First-principles data

According to hybrid DFT (HSE06), V3NbPt4 [I4/mmm] (remark: without LO-TO splitting) has a top optical phonon of 256 cm⁻¹.

At the hybrid DFT (HSE06) level, TaNb3 [P2/m] shows a theoretical band gap of 0.00 eV.

At the hybrid DFT (HSE06) level, GaNb [Cmcm] ((010) biaxial strain, ε∥ = -1.5%, ε⊥ = 0) shows a lowest optical phonon at the zone centre (negative if imaginary) of 91.90 cm⁻¹.

At the hybrid DFT (HSE06) level, K4InI3Br2 [C2/m] (+2% uniaxial strain along [010]) shows a theoretical smallest direct gap of 3.435 eV.

According to hybrid DFT (HSE06), orthorhombic B19 nitinol has a lowest optical phonon at the zone centre (negative if imaginary) of 108.8 cm⁻¹.

At the MACE-MPA-0 (machine-learned potential) level, HfCaGeO5 [C2/c] shows a volume of 13.7 Å³ per atom.

At the r²SCAN+rVV10 level, HgP2 [P-3m1] (remark: without LO-TO splitting) shows a top optical phonon of 540 cm⁻¹.

At the hybrid DFT (HSE06) level, Si5CGe4 [I-4m2] (sheared by +1.2% between the [110] and [001] axes) shows an energy relative to the unstrained cell of 0.706 meV/atom and a shear stress of 1.003 GPa.

At the DFT (PBEsol) level, ordered ZnS0.6Te0.4 [C2] (remark: without LO-TO splitting) shows a top optical phonon of 313 cm⁻¹.

At the hybrid DFT (HSE06) level, Ni2In-type CaF2 [P63/mmc] (remark: doubtful: it includes the strain energy of another functional's geometry) shows an energy of formation of -3.86 eV per atom. Experimentally, CaF2 (fluorite, Fm-3m) has a formation enthalpy of -1219.6 kJ/mol (298 K).

At the hybrid DFT (HSE06) level, Ga2MgO3Se [P1] shows a theoretical smallest direct gap of 3.425 eV.

At the DFT (r2SCAN) level, beta-molybdenum disilicide (sheared by +5.4% between the [1-100] and [0001] axes) (remark: doubtful: differences from other cells or methods may come from unequal k-meshes, smearings or other settings; without LO-TO splitting) shows a top optical phonon of 422 cm⁻¹. In the lab, unstrained MoSi2 (I4/mmm) shows a highest zone-centre phonon of 440 cm⁻¹ (Raman scattering).

According to DFT (PBEsol), TlLuSSe [P-6m2] has a theoretical band gap of 0.79 eV.

According to DFT (PBEsol), Li2Mg2SbBi [P4mm] has a bulk modulus of 28 GPa.

At the DFT (PBEsol) level, Ta2W2C3 [C2/m] shows an energy of formation of -0.38 eV per atom.

At the DFT (r2SCAN) level, AlLiNaKH6 [F-43m] shows a volume of 10.8 Å³ per atom.